First-principles data

## V₃SnO₈ (space group #3), +2.25% biaxial strain parallel to (100)
r²SCAN results
volume: 10.5 Å³ per atom

## Cu₂SiSe₃ (space group #9), +0.75% biaxial strain parallel to (010)
GGA-PBEsol results
remark: doubtful: the gap is so narrow that the bands may be inverted
mean electron mass: 0.06 electron masses

## In2W3O12 (space group Pbcn), +3% biaxial strain in the (001) plane
HSE06 results
volume: 19.7 Å³ per atom
expt.: unstrained In2W3O12 (Pbcn): volume 18.38 Å³/atom (diffraction)

## Ba₂AlTaO₆ (space group #225)
B3LYP results
theoretical smallest direct gap: 5.547 eV

## Ta₃Os (space group #223)
PET-OMat-S (machine-learned potential) results
volume: 17.3 Å³ per atom

## Fe3Co3Pt2Ni2 (space group Pm)
mBEEF results
remark: doubtful: it includes the strain energy of another functional's geometry
energy of formation: -0.19 eV per atom

## cubic perovskite TlNiF₃ (space group #221)
r²SCAN results
mean electron mass: 1.32 electron masses

## SrCa₂PbTe₄ (space group #10)
HSE12s results
theoretical smallest direct gap: 2.703 eV

## ordered Cs₀.₅Rb₀.₅CaAs (space group #99)
r²SCAN results
volume: 36.3 Å³ per atom

## NbMoTi₂O₈ (space group #21), -1.5% biaxial strain parallel to (001)
r²SCAN results
longest distance from Nb to its first shell of neighbours: 2.032 Å
strain normal to the (001) plane: 1.804 %

## WAu5Pd2 (space group Fmmm)
EAM (force field) results
shear modulus (Hill average): 32.47 GPa
Young's modulus (Hill average): 91.48 GPa
Poisson's ratio (Hill average): 0.408
longitudinal speed of sound in a polycrystal: 3.492 km/s
transverse speed of sound in a polycrystal: 1.374 km/s
elastic Debye temperature: 181.5 K

## ordered Ba₀.₇₅Sr₀.₂₅Mg (space group #123)
r²SCAN results
density of states within about 0.2 eV of the Fermi level: 0.822 states/eV per atom

## ordered Zr₀.₅Ti₂.₅GaO (space group #38)
HSE12s results
volume: 13.8 Å³ per atom

## LaO₂ (space group #141)
GGA-PBEsol results
remark: doubtful: a missing or small moment may come from starting with too little spin, or none
energy of formation: -2.53 eV per atom

## MnNiTe2O8 (space group P-3m1), on the lattice of MnNiSe2O8
r²SCAN results
net moment: 0.58 μB per atom

## FeMnSb2O8 (space group Cmmm)
GGA-PBEsol results
net moment: 0.64 μB per atom

## CrMn₂Cl₆ (space group #12)
HSE06 results
largest spin moment on one atom: 4.483 μB

## C₁₈H₁₀Cl₂N₂O₄ (space group #14)
r2SCAN+rVV10 results
energy of formation: -0.21 eV per atom

## HgGaF₅ (space group #71)
r²SCAN results
energy of formation: -2.31 eV per atom

## LaCoZn₃ (space group #221), external pressure of 15 GPa
PBEsol+U+SOC results
theoretical band gap: 0.00 eV

## Ba2SrRuSe6 (space group R-3)
sX-LDA results
net moment: 0.39 μB per atom

## Ni₃Au₈ (space group #12)
r²SCAN results
density: 16.88 g/cm³
mean distance to the nearest neighbour: 2.756 Å
lattice constant a: 8.968 Å
lattice constant b: 3.879 Å
lattice constant c: 10.31 Å
β of the conventional cell: 106.0 °

## ZrMg₂Ga (space group #139), at the lattice parameters of ZrIn₂Ga
HSE06 results
theoretical band gap: 0.00 eV

## ZnSnSe (space group #156)
PET-MAD-S 1.6 (machine-learned potential) results
elastic constant C11: 88.13 GPa
elastic constant C12: 33.52 GPa
elastic constant C13: 37.54 GPa
elastic constant C33: 71.16 GPa
elastic constant C44: 4.97 GPa

## CdMoN2 (space group P63mc), on the lattice of ZnMoN2
r²SCAN results
reflectance at 589 nm: 40.57 %
refractive index at 589 nm: 4.024
extinction coefficient at 589 nm: 1.359
refractive index at 193 nm: 2.602
extinction coefficient at 193 nm: 1.972

## C₈H₄Cr₂S₈P₂ (space group #64)
r2SCAN0 results
theoretical smallest direct gap: 2.877 eV

## AgAuB2S4 (space group I-4)
GGA-PBEsol results
volume: 15.6 Å³ per atom

## ordered In₀.₅Ga₀.₅N (space group #156)
PET-OMAD-S (machine-learned potential) results
energy of formation: -0.24 eV per atom

## Cs₃RhCl₆ (space group #148)
HSE06 results
remark: doubtful
hole mass (harmonic mean over directions): 6.017 m_e

## C₈H₁₈As₂O₄ (space group #12), external pressure of 4 GPa
rVV10 results
volume: 8.6 Å³ per atom

## C₄H₃F₂N (space group #61), external pressure of 2 GPa
DD-RSH-CAM results
theoretical smallest direct gap: 6.409 eV

## SnGa4S7 (space group Pc)
r²SCAN results
mean electron mass: 0.38 electron masses